{"formula": "P1 Re3", "sg": "I-42m, #121", "xc": "PET-OMat-S (machine-learned potential)", "Hill shear modulus [GPa]": 88.71, "VRH-averaged elastic modulus E [GPa]": 240.1, "c11 [GPa]": 440.8, "c12 [GPa]": 244.4, "c13 [GPa]": 180.4, "c33 [GPa]": 385.0}
{"formula": "O6 Sn1 Sr2 Zr1", "sg": "Pmm2, #25", "xc": "SevenNet-l3i5 (machine-learned potential)", "Hill shear modulus [GPa]": 63.61, "VRH-averaged elastic modulus E [GPa]": 164.8, "VRH Poisson's ratio": 0.295, "polycrystalline longitudinal elastic wave velocity vl [km s⁻¹]": 6.279, "vt (polycrystal) [km s⁻¹]": 3.384, "Debye temperature derived from elastic moduli [K]": 462.5}
{"formula": "C6 Ta5 Ti1", "sg": "C2/m, #12", "xc": "PET-MAD-S 1.6 (machine-learned potential)", "Hill shear modulus [GPa]": 151.3, "VRH-averaged elastic modulus E [GPa]": 378.6, "VRH Poisson's ratio": 0.251, "polycrystalline longitudinal elastic wave velocity vl [km s⁻¹]": 5.928, "vt (polycrystal) [km s⁻¹]": 3.418, "Debye temperature derived from elastic moduli [K]": 508.9, "experiment": "C6 Ta5 Ti1 (alloy, Fm-3m): Young's modulus 544 GPa"}
{"formula": "ScZnInC2", "sg": "P-4m2", "xc": "PET-OMAD-S (machine-learned potential)", "Hill shear modulus [GPa]": 48.49, "VRH-averaged elastic modulus E [GPa]": 124.7, "c11 [GPa]": 172.9, "c12 [GPa]": 88.81, "c13 [GPa]": 36.84, "c33 [GPa]": 202.2}
{"formula": "Ag1 Au1 Cu2 Sn2", "sg": "I4mm, #107", "xc": "PET-OMat-S (machine-learned potential)", "Hill shear modulus [GPa]": 25.75, "VRH-averaged elastic modulus E [GPa]": 69.76, "c11 [GPa]": 101.4, "c12 [GPa]": 57.48, "c13 [GPa]": 71.49, "c33 [GPa]": 128.8}
{"formula": "Al1 C2 Ge1 Ta4", "sg": "P-6m2, #187", "xc": "PET-OMat-S (machine-learned potential)", "Hill shear modulus [GPa]": 107.9, "VRH-averaged elastic modulus E [GPa]": 273.4, "c11 [GPa]": 308.8, "c12 [GPa]": 111.7, "c13 [GPa]": 150.3, "c33 [GPa]": 320.7}
{"formula": "Al1 N3 Sc2", "sg": "P4/mmm, #123", "xc": "r²SCAN", "Hill shear modulus [GPa]": 174.9, "VRH-averaged elastic modulus E [GPa]": 415.6, "c11 [GPa]": 466.8, "c12 [GPa]": 62.01, "c13 [GPa]": 131.3}
{"formula": "Al2 Ga1 In1 O6", "sg": "Cm, #8", "xc": "MACE-MPA-0 (machine-learned potential)", "Hill shear modulus [GPa]": 65.27, "VRH-averaged elastic modulus E [GPa]": 171.3, "VRH Poisson's ratio": 0.312, "polycrystalline longitudinal elastic wave velocity vl [km s⁻¹]": 6.926, "vt (polycrystal) [km s⁻¹]": 3.621, "Debye temperature derived from elastic moduli [K]": 539.7}